HSE06 run on RuP [C2/m] finished: cell volume per atom = 13.3 Å³/atom
PBEsol run on AgAuO3 [Cc, monoclinic] finished: cell volume per atom = 12.8 Å³/atom
PET-OMAD-S (machine-learned potential) run on Ca2AgN [Cmcm, orthorhombic] finished: cell volume per atom = 19.6 Å³/atom
N12 run on CaCuPd3Zn2 [Fmm2, orthorhombic] finished: cell volume per atom = 15.8 Å³/atom
PBEsol run on Y3CuZn2 [P4/mmm, tetragonal] finished: cell volume per atom = 21.2 Å³/atom
r2SCAN run on MgPb3S4 [R-3m, rhombohedral] finished: cell volume per atom = 24.3 Å³/atom
r2SCAN run on ErPdAsP [P4/nmm, tetragonal] finished: cell volume per atom = 18.4 Å³/atom
PBEsol run on Mn2Ge [P63/mmc, hexagonal] finished: cell volume per atom = 12.1 Å³/atom
PBEsol run on La3Al2Sn2 [Immm] finished: cell volume per atom = 28.2 Å³/atom
r2SCAN run on LaLuO3 [C2/m] finished: cell volume per atom = 14.7 Å³/atom
r2SCAN run on Nb2CoAl3 [P63/mmc, hexagonal] finished: cell volume per atom = 14.7 Å³/atom
r²SCAN+rVV10 run on Zr3RhNi2Ga3 [P-62m, hexagonal] finished: cell volume per atom = 15.9 Å³/atom
PET-OMat-S (machine-learned potential) run on Pt3Bi4Te2 [P31m, trigonal] finished: cell volume per atom = 27.6 Å³/atom
PBEsol run on Ag2HgGeTe4 [I-42m, tetragonal] finished: cell volume per atom = 31.3 Å³/atom
r2SCAN run on Sr2Hg4In2BiSb [Cm, monoclinic] finished: cell volume per atom = 29.0 Å³/atom
PET-OMat-S (machine-learned potential) run on Ni9Ga3B2C [P-3m1, trigonal] finished: cell volume per atom = 11.0 Å³/atom
r2SCAN run on Ti2NiAs [P21/m] finished: cell volume per atom = 14.8 Å³/atom
HSE06 run on celestine (SrSO4) [Pnma, orthorhombic] finished: cell volume per atom = 13.0 Å³/atom [measured: volume = 12.79 Å³/atom (diffraction)]
HSE06 run on CsInBr3 [P-1, triclinic] finished: cell volume per atom = 45.6 Å³/atom
MACE-MPA-0 (machine-learned potential) run on Rh7Ni2 [P-31m] finished: cell volume per atom = 13.6 Å³/atom
r2SCAN run on CoAlF6 [R-3, rhombohedral] finished: cell volume per atom = 11.3 Å³/atom
rSCAN run on B1 AlP finished: cell volume per atom = 16.0 Å³/atom
PBEsol run on Pb3SSe2 [P21/m] finished: cell volume per atom = 27.5 Å³/atom
optPBE-vdW run on WRh3Al2 [P4/mmm] finished: cell volume per atom = 14.0 Å³/atom